First-principles data

formula; symmetry; system; theory; remark; result; lab value
AlCuS4Zn2; I-42m; -; the RPA on the bulk modulus (on r2SCAN's orbitals); -; bulk modulus K calculated within the RPA 79.3 GPa; -
IrMn3; P63/mmc; (0001) face; r2SCAN meta-GGA; -; E_vac − EF 4.56 eV; -
CaNi2O4; Cmcm; -; r2SCAN meta-GGA; the magnetic order is undecided; net magnetization 0.29 Bohr magnetons per atom; -
augelite Al2H3O7P; -; -; r2SCAN meta-GGA; -; "mass density 2.68 g/cm^3; formation energy ΔEcp relative to the most competing phases -9 meV/atom; cohesive energy 5.23 eV atom⁻¹"; density 2.696 g/cm³ (augelite, 295 K, pycnometer)
CdLi4O3; Imm2; -; r2SCAN meta-GGA; -; "mass density 3.72 g/cm^3; formation energy ΔEcp relative to the most competing phases 88 meV/atom; cohesive energy 3.70 eV atom⁻¹"; -
Ni3Ti7; P63mc; -; r2SCAN meta-GGA; -; average volume per atom 15.5 A^3/atom; -
ilmenite-type lithium niobate; R-3; -; r2SCAN meta-GGA; -; average volume per atom 11.1 A^3/atom; volume 11.26 Å³/atom (diffraction)
Bi2Pd3S2; I213; -; PBEsol+DMFT at 600 K with a fixed double counting, paramagnetic; -; "gap in the paramagnetic DMFT spectral function 0.0 eV; DMFT mass renormalization 1.02; linear specific-heat coefficient γ (DMFT, per f.u.) 4.3 mJ/(mol K²); largest equal-time local moment ⟨m_z²⟩^(1/2) from dynamical mean-field theory (DMFT) 0.81 μ_B; maximum persistent local magnetic moment along one axis in the paramagnetic state (DMFT) 0.00 μ_B"; -
Co3Fe2Ge; P-3m1; -; r2SCAN meta-GGA; -; magnetization μ_0M (r2SCAN) 1.83 T; -
gibbsite (aluminum hydroxide); -; (001) face; r2SCAN+rVV10; -; ionisation energy 6.13 eV; -
Fe2Ga3Mn4; I4/mmm; -; r2SCAN meta-GGA; -; "site magnetic moment (max.) 3.51 μ_B; μ_0M_s 0.00 T; abs((N_↑ − N_↓)/(N_↑ + N_↓)) at EF 0.00 %; energetic preference for ferromagnetism over the lowest-lying alternative ordering -19 meV per magnetic atom"; -
Ir2Si3; R-3c; (11-23) face; r2SCAN meta-GGA; -; E_vac − EF 4.81 eV; -
CrNdO6Te; P-31c; -; derived from the RPA on the spins' coupling (on r2SCAN+U's orbitals); too small to rank the orders; RPA stabilization energy of the lowest antiferro- or ferrimagnetic order over FM 4 meV per magnetic atom; -
AgGa(SeO4)2; C2/m; (001) surface; r2SCAN+rVV10; -; E_surf 0.49 J/m²; -
InF3 (indium fluoride); R-3c; -; r2SCAN meta-GGA; -; computed band-gap energy 5.13 eV; band gap 8.2 eV
Al3NaO11Si3; Cc; -; HSE06 hybrid DFT; -; computed minimum direct band gap 5.47 eV; -